{"compound": "Zr4Ti2MoBi", "space_group": "Amm2", "method": "HSE12s", "calculated energy band gap [eV]": 0.00}
{"compound": "C28H15N5", "space_group": "#2", "system": "at 2 GPa", "method": "HSE06+D3(BJ)", "remark": "doubtful: the cell isn't fully relaxed", "calculated energy band gap [eV]": 0.39}
{"compound": "InNbS3", "space_group": "#11", "system": "+1% biaxial strain in the (100) plane", "method": "HSE06+D3(BJ)", "calculated energy band gap [eV]": 0.00}
{"compound": "cubic SrMoO3", "space_group": "Pm-3m", "method": "hybrid DFT (HSE06)", "calculated energy band gap [eV]": 0.00}
{"compound": "CsCr5Se8", "space_group": "#12", "system": "at 1.5 GPa", "method": "DFT (PBEsol)", "calculated energy band gap [eV]": 0.00}
{"compound": "Ti3Nb3Pb2", "space_group": "#155", "system": "on the lattice of Ti3Nb3Pt2", "method": "DFT (r2SCAN)", "calculated energy band gap [eV]": 0.00}
{"compound": "CsHgGaF6", "space_group": "P312", "system": "+1.5% shear strain between [11-20] and [1-100]", "method": "SCAN0", "calculated energy band gap [eV]": 6.22}
{"compound": "alpha-Bi", "system": "+1.5% shear strain between [1-100] and [11-20]", "method": "BEEF-vdW", "calculated energy band gap [eV]": 0.00, "observed": "unstrained Bi (R-3m): smallest direct gap 0.01 eV (0 K, L-point gap of a semimetal, indirect band overlap)"}
{"compound": "Sn8S5SeTe2", "space_group": "P2/m", "system": "on the lattice of Pb8S5SeTe2", "method": "DFT (r2SCAN)", "calculated energy band gap [eV]": 0.00}
{"compound": "C18H14O2Te2", "space_group": "#2", "method": "r²SCAN+D4", "calculated energy band gap [eV]": 0.89}
{"compound": "In4GaN5", "space_group": "I-4", "system": "+2.4% biaxial strain in the (001) plane, other dimensions held", "method": "HSE12", "calculated energy band gap [eV]": 0.98, "observed": "Ga0.2In0.8N (alloy, P63mc): band gap 0.98 eV (film, 10 K, photoluminescence)"}
{"compound": "La4NiPdN4", "space_group": "#65", "system": "+3.6% biaxial strain in the (001) plane, other dimensions held", "method": "hybrid DFT (HSE06)", "calculated energy band gap [eV]": 0.00}